crystal	symmetry	system	method	volume [Å³/atom]	measured
vacancy-ordered double perovskite rubidium hexachloroplatinate	Fm3̄m	-	DFT-PBEsol	26.7	volume = 26.82 Å³/atom (diffraction)
MgGeO₂	R3̄m	-	DFT-PBEsol	11.3	-
NaNCO	R3m	at 2 GPa	PET-OMat-S (machine-learned potential)	13.8	NaNCO (R3m) at ambient pressure: volume = 13.93 Å³/atom (diffraction)
cubic trivanadium silicide	-	at 3 GPa	PET-OMat-S (machine-learned potential)	12.8	V3Si (Pm-3n) at ambient pressure: volume = 13.15 Å³/atom (diffraction)
Na	Im-3m	-	DFT-r2SCAN	37.7	volume = 39.49 Å³/atom (293 K, diffraction)
rock-salt lutetium monosulfide	-	-	DFT-PBEsol	18.8	volume = 19.12 Å³/atom (diffraction)
BaAgSF	P4/nmm	-	LDA+U	19.6	-
ordered Mg₀.₅Zn₀.₅S₀.₅Se₀.₅	P3m1	at 1.5 GPa	DFT-PBEsol	21.9	-
ordered LiI₀.₂₅Cl₀.₇₅	Pm3̄m	-	PET-OMAD-S (machine-learned potential)	19.1	-
B2 AgCd	-	-	RPBE	20.4	volume = 18.46 Å³/atom (diffraction)
cubic barium fluoride	Fm3̄m	-	rSCAN	19.9	volume = 19.86 Å³/atom (diffraction)
rock-salt NaCl	Fm-3m	+1.5% biaxial strain in the (001) plane	optB88-vdW	22.4	unstrained NaCl (Fm-3m): volume = 22.42 Å³/atom (295 K, diffraction)
germanium	-	at 2 GPa	DFT (LDA)	22.2	Ge (Fd-3m) at ambient pressure: volume = 22.63 Å³/atom (diffraction)
shandite-type Ni₃Sn₂S₂	R3̄m	at 2.5 GPa	DFT-PBE	16.2	Ni3Sn2S2 (R-3m) at ambient pressure: volume = 16.19 Å³/atom (diffraction)
HfNiGe	F-43m	-	PET-OMat-S (machine-learned potential)	16.7	-
antiperovskite Sc3AlC	Pm-3m	-	DFT-PBEsol	17.9	-
delafossite silver indium oxide	-	+1% biaxial strain in the (0001) plane	DFT-PBE	15.6	unstrained AgInO2 (R-3m): volume = 14.63 Å³/atom (diffraction)
delta-Pd₂Al₃	-	-	DFT (LDA)	15.4	-
L12 zirconium trialuminide	-	-	DFT-r2SCAN	17.1	ZrAl3 (I4/mmm): volume = 17.26 Å³/atom (diffraction)
CaMg2As2	P-3m1	+1.5% biaxial strain in the (0001) plane	DFT-PBEsol	23.4	unstrained CaMg2As2 (P-3m1): volume = 23.26 Å³/atom (diffraction)
Al2AsSb	P-4m2	-1% biaxial strain in the (001) plane	PBEsol+SOC	25.7	-
AlB2-type zirconium diboride	-	+1% biaxial strain in the (10-10) plane	optB86b-vdW	10.4	unstrained ZrB2 (P6/mmm): volume = 10.18 Å³/atom (diffraction)
rock-salt calcium sulfide	-	+1.5% biaxial strain in the (001) plane	DFT-PBEsol	22.9	unstrained CaS (Fm-3m): volume = 23.03 Å³/atom (diffraction)
aluminum arsenide	-	at 0.5 GPa	rVV10	23.7	AlAs (F-43m) at ambient pressure: volume = 22.67 Å³/atom (diffraction)
SnGe4Si	I-4m2	-	DFT-PBEsol	24.2	-
B₂NP	P4̄m2	+1.5% uniaxial strain along [001]	PET-MAD-S 1.6 (machine-learned potential)	8.8	-
Ba₂PCl	R3̄m	-	DFT-r2SCAN	35.5	volume = 35.15 Å³/atom (diffraction)
MoSi2-type Hf₂Cu	I4/mmm	-	DFT-PBEsol	18.0	volume = 18.64 Å³/atom (diffraction)
RbN3	P4/mmm	at 12 GPa	DFT (LDA)	13.9	-
zinc silicon nitride	R3m	+3% biaxial strain in the (11-20) plane	PET-OMAD-S (machine-learned potential)	10.9	-
diyttrium carbide	R3̄m	-1% biaxial strain in the (0001) plane	DFT-r2SCAN	22.8	unstrained Y2C (R-3m): volume = 22.71 Å³/atom (diffraction)
Li3Ag	Pm-3m	-	r2SCAN+D4	16.6	-